First-principles data

## MnP-type PdSi [Pnma], (001) surface, 9.1 Å film
DFT-r2SCAN results
remark: doubtful: it includes the strain energy of another functional's geometry
specific surface energy: 1.69 J/m^2

## BrCaCl (110) [#10], t_film = 14.2 Å
DFT-r2SCAN results
ionisation energy: 7.22 eV

## AgAl [P3m1], neutral H interstitial, 32-atom cell, Ag-rich
PET-OMat-S (machine-learned potential) results
E_form: 0.58 eV

## orthorhombic Ag₃Sn
MACE-MPA-0 (machine-learned potential) results
ΔHf: -0.02 eV/atom
expt.: formation enthalpy -18.76 kJ/mol (298.15 K, solid-state EMF at 327-427 K)